DFT results

Crystal, Symmetry, Case, Theory, Remark, Result, measured
SrInBi2, P4/mmm, "neutral In interstitial, 32-atom cell, from the pure elements", r2SCAN+D4, -, energy of formation 0.51 eV, -
lithium ruthenium bromide (Li2RuBr6), "P-31m, #162", "2D sheet, 1-layer slab", r2SCAN+D3(BJ), -, avg. NN distance rNN 2.536 Å; geometric thickness (center to center of the outermost atoms) 2.907 Å; lattice parameter along the a axis 6.515 Å, -
TlSe-type KInS2, "I4/mcm, #140", -, PBEsol+D3, -, calculated min. direct gap 2.137 eV, -
delta-HfN, -, "Au at the Hf position (AuHf), 1/27 substitution", optPBE-vdW, -, DOS within ~0.4 eV of EF 0.279 states/eV per atom, -
RbCu2I3, Pnma, -, HSE12s, -, calculated VBM–CBM gap 3.65 eV, -
intermetallic Ru5Rh3Pt2, "P3m1, #156", -, HSE06, -, DOS within ~0.4 eV of EF 0.860 states/eV per atom, -
L21 TiFe2Ga (110), -, film thickness 6.1 Å, LDA, -, surface energy σ 2.70 J/m², -
WZ GaAs, -, "Ti at the Ga position (TiGa), 1/24 substitution", r2SCAN+D3(BJ), -, calculated widest gap in the density of states around EF 0.644 eV; calculated HOMO-LUMO gap 0.000 eV, "undoped GaAs (zincblende, F-43m): band gap = 1.42 eV (300 K, spectroscopic ellipsometry)"
Fe4CoAl2, R-3m, -, PBEsol, -, DOS within ~0.4 eV of EF 0.957 states/eV per atom; spin polarisation near the Fermi level 16.69 %; maximum local spin moment 2.086 μ_B, -
protactinium arsenide (Pa3As4), "I-43d, #220", "neutral As self-interstitial (As_{i}), 28-atom cell, As-rich growth conditions", r2SCAN+rVV10, -, energy of formation 2.32 eV, -
strontium niobium oxide (Sr2NbO4), "I4/mmm, #139", "(100) face, film thickness 4.0 Å", TASK, -, calculated VBM–CBM gap 0.00 eV, -
MgCd3SeTe3 (11-20), "P3m1, #156", film thickness 11.3 Å, HSE06, -, E_vac − E_CBM 3.69 eV, -
copper chromium tantalum sulfide (Cu2Cr3TaS8), "R-3m, #166", "Cd at the Cr position (CdCr), 1/6 substitution", PBEsol, not the ground state, substitutional energy 1.54 eV, -
yttrium rhodium boride (YRh3B2), "P6/mmm, #191", "S at the B position (SB), 1/12 substitution", PBEsol, -, DOS within ~0.4 eV of EF 0.359 states/eV per atom, -
intermetallic RuAl2 (101), "I4/mmm, #139", film thickness 14.6 Å, PBEsol, -, workfunction 4.33 eV, -
titanium platinum nickel germanide (Ti2PtNiGe2), "Pm, #6", -, HISS, -, calculated widest gap in the density of states around EF 0.745 eV; calculated HOMO-LUMO gap 0.745 eV, -
Y3Se2, R-3m, "(11-20) surface, 3.9 Å film", r2SCAN, -, DOS within ~0.2 eV of EF 1.348 states/eV per atom, -
ZrVS2Se2, "P2/m, #10", "2D sheet, 1-layer slab", HSE12, doubtful: this k-mesh is coarse for a metal, workfunction 6.55 eV, -
lanthanum gold sulfide (LaAuS2), "Pc, #7", "Te at the S position (TeS) (next to 2 Au), 1/16 substitution", r2SCAN, -, substitutional energy 0.90 eV, -
gallium telluride (Ga2Te5), "I4/m, #87", -, r2SCAN, -, lattice parameter along the a axis 8.141 Å; lattice parameter c 6.916 Å, "a = 7.913, c = 6.848 Å (tetragonal)"
intermetallic HfCoPtIn, "R3m, #160", "Ge at the In position (GeIn), 1/8 substitution", PBEsol, -, lattice parameter along the a axis 4.503 Å; lattice parameter c 11.01 Å; average distance from the dopant site to its 8 nearest neighbors 2.650 Å; per-atom volume change ΔV/V0 -0.914 %, -
yttrium palladium germanide (YPdGe2), "P21/m, #11", "Hf at the Y position (HfY), 1/8 substitution", N12, doubtful: it includes the strain energy of another functional's geometry, substitutional energy 1.24 eV, -
intermetallic MgTaIr2, "P4/mmm, #123", "neutral vacant Ir site (VIr), supercell size: 32 atoms, reference: pure elements", r2SCAN, -, energy of formation 2.10 eV, -
cotunnite-type ZrO2, -, -, rMS-RPBEl, doubtful: it includes the strain energy of another functional's geometry, formation energy -3.19 eV/atom, ZrO2 (phase not stated): formation enthalpy = -1100.6 kJ/mol (298 K)